First-principles data

formula; space group; system; measured; method; remark; result
orthorhombic SSn; Pnma, orthorhombic; -; bulk modulus 36.6 GPa (synchrotron powder XRD under pressure); DFT-LDA; -; bulk modulus B0 43 GPa
orthorhombic CrTe3Zn2; Imm2, orthorhombic; at a pressure of 3 GPa; -; DFT (PBEsol); -; "average DOS within approximately ±0.2 eV of the Fermi level 0.378 states/eV per atom; spin polarisation of the electronic states near the Fermi level 100 %; largest atomic spin magnetic moment 4.119 Bohr magnetons"
rocksalt NTi; Fm-3m, cubic; -; -; DFT-LDA; -; "average DOS within approximately ±0.2 eV of the Fermi level 0.392 states/eV per atom; average band velocity magnitude at EF 7.440 10⁵ m/s"
B2 RuAl; Pm-3m; -; -; PET-OMAD-S (machine-learned potential); without LO-TO splitting; maximum zone-center phonon frequency (no LO-TO splitting) 317 1/cm
tetragonal Hf2O8TiZr; P-4m2, tetragonal; -; -; DFT (PBE); doubtful: the differences between the cells may be largely numerical noise or rounding; directional harmonic mean hole mass ⟨1/mh*⟩⁻¹ 1.222 m_e
tetragonal IrNiO6Sr2; I4/m, tetragonal; at a pressure of 12 GPa; -; optB88-vdW; -; magnetic moment 0.5 μB/atom
cubic O6Sr2TiZr; Fm-3m, cubic; -; -; LAK; -; computed direct band gap 3.009 eV
hexagonal BiNa6Sb; P-6m2, hexagonal; -0.5% uniaxial deformation along [1-100]; -; DFT (PBE); -; "strain-induced change in total energy 0.072 meV per atom; applied uniaxial stress (σ > 0 for tension) -0.156 GPa"
cubic Co2Lu3Sc; Fd-3m, cubic; -; -; DFT (PBE); -; magnetic moment 0.0 μB/atom
trigonal Se; P3221, trigonal; -; shear modulus 9.2 GPa (hexagonal, 300 K, Voigt-Reuss-Hill average of measured single-crystal constants), Young's modulus 23.4 GPa (trigonal, isotropic value calculated from elastic data); r2SCAN+rVV10; -; "isotropic shear modulus μ (Hill approximation) 11.41 GPa; Hill-averaged Young's modulus 28.92 GPa; relative energy vs. the P3121 polymorph -0.01 meV per atom"
orthorhombic PtSi2Ti; Pmn21, orthorhombic; -; -; PET-OMat-S (machine-learned potential); -; frequency of the lowest Γ-point optical mode (negative values denote imaginary frequencies) 83.75 1/cm
CdZnSeTe; Pmm2; -2.4% biaxial strain in the (100) plane; -; Stillinger-Weber (force field); -; cell volume per atom 27 Å³/atom
orthorhombic FeMnNi2; Cmmm, orthorhombic; -; -; DFT (PBEsol); -; magnetic moment 0.0 μB/atom
tetragonal HI2Rb3; P4/mmm, tetragonal; -; -; DFT-LDA; doubtful; CBM effective mass 0.43 m_e
trigonal ordered Sn0.25Si0.625Ge0.125; P3m1, trigonal; -; -; PBEsol+SOC; -; average DOS within approximately ±0.2 eV of the Fermi level 0.077 states/eV per atom
monoclinic ordered Ge1.5Si1.5N4; C2, monoclinic; (001) in-plane biaxial strain of +0.8%; -; DFT (PBEsol); doubtful; directional harmonic mean hole mass ⟨1/mh*⟩⁻¹ 1.498 m_e